DFT results

compound; space group; case; functional; remark; result; lab value
Au3BiTe4; C2/m; -; HSE; doubtful: it includes the strain energy of another functional's geometry; heat of formation -0.09 eV per atom; -
C6H8Br2N2Ni; P2/c; fixed C6H8Cl2N2Ni cell; SOGGA; -; conduction-band effective mass 1.74 mₑ; -
TiCr5Al2; P-4m2; -; OFR2; -; density of states within about 0.2 eV of the Fermi energy 0.740 states/eV per atom; -
LiScRhPt; F-43m; fixed MgScRhPt cell; GGA-PBEsol; -; "elastic stiffness c44 48.89 GPa; Poisson's ratio (Hill) 0.333; longitudinal sound velocity vl (polycrystalline) 3.918 km/s; transverse wave speed cT in a polycrystalline solid 1.959 km/s; Debye temperature derived from elastic moduli 261.0 K"; -
R-niobia; -; under biaxial strain of +1% in the (010) plane; GGA-PBEsol; -; "hole eff. mass (directional harmonic avg.) 1.960 mₑ; energy difference ΔE with respect to the unstrained lattice 2.083 meV atom⁻¹; average in-plane stress (tensile positive) 2.642 GPa"; -
KAgC2N2; R-3m; uniaxial strain ε = -3% along [1-100]; GGA-PBEsol; doubtful; conduction-band effective mass 0.79 mₑ; -
AlB2N2Sb; P3m1; -; r²SCAN; -; heat of formation -0.03 eV per atom; -
Ba2SrMgTe4; P2/m; -; GGA-PBEsol; -; incompressibility 36 GPa; -
2H-molybdenum(IV) sulfide; -; external pressure of 2 GPa; mBEEF; doubtful: it includes the strain energy of another functional's geometry; relative enthalpy (1T phase taken as zero) -316.6 meV atom⁻¹; -
Ta3W3Ti2; Immm; external pressure of 16 GPa; HSE; -; density of states within about 0.2 eV of the Fermi energy 0.659 states/eV per atom; -
MnIr2Ga4; R-3m; -; BEEF-vdW; -; "density of states within about 0.2 eV of the Fermi energy 0.349 states/eV per atom; spin polarization near EF -19.44 %; highest spin magnetic moment among all atomic sites 3.332 μ_B"; -
SrMgO4; C2; under biaxial strain of +1% in the (100) plane; r²SCAN; -; average volume per atom 12.4 Å³/atom; -
SrTa2O6; C2/m; +0.5% biaxial strain in the (100) plane; GGA-PBEsol; -; "hole eff. mass (directional harmonic avg.) 1.183 mₑ; energy difference ΔE with respect to the unstrained lattice 0.334 meV atom⁻¹; average in-plane stress (tensile positive) 0.971 GPa"; -
Cs2TeO2F4; I4/mmm; -; HSE; -; calculated band gap 5.31 eV; -
C16H30Si2; P-1; external pressure of 0.5 GPa; TASK; -; calculated band gap 4.23 eV; -
Na3BiAs6Se12; P-3; -; r²SCAN; -; calculated band gap 1.45 eV; -
TiP-type HfAs; -; under biaxial strain of +3% in the (0001) plane; r²SCAN; -; "density of states within about 0.2 eV of the Fermi energy 0.328 states/eV per atom; energy difference ΔE with respect to the unstrained lattice 20.10 meV atom⁻¹; average in-plane stress (tensile positive) 5.338 GPa"; -
Mg2AuInS4; I-42m; under biaxial strain of +3% in the (001) plane; r2SCAN+D3(BJ); -; calculated minimum direct band gap 1.584 eV; -
Hg4SSe3; Pmm2; -; PET-OMat-S+D3(BJ) (machine-learned potential); -; incompressibility 49 GPa; -
Sr2Cu2Cr2TeS5; Pm; -; WC; doubtful: it includes the strain energy of another functional's geometry; heat of formation -1.05 eV per atom; -
B1 yttrium monosulphide; -; -; vdW-DF-cx; -; calculated band gap 0.00 eV; band gap 0 eV (a metal, no gap)
Co2PtAl3; Cmmm; -; MACE-MPA-0 (machine-learned potential); doubtful: it relaxed to a cell whose proportions differ from the given one's by over 8%; min. optical phonon freq. at Γ (imag. as negative) 103.3 1/cm; -
Ge3SeTe2; Pmmn; -2.4% uniaxial strain along [100]; r²SCAN; -; average volume per atom 25.4 Å³/atom; -
TaMoN; P4/nmm; uniaxial strain ε = +1% along [001]; r²SCAN; -; average volume per atom 12.5 Å³/atom; unstrained TaMoN (P4/nmm): volume 12.34 Å³/atom (diffraction)